Computed values

- LaHg2 in P6/mmm: DFT (PBE) volume 27.0 Å³/atom; vs expt.: volume = 25.83 Å³/atom (diffraction)
- KRuO3 in R-3, rhombohedral: r²SCANh net magnetic moment 0.00 μB/atom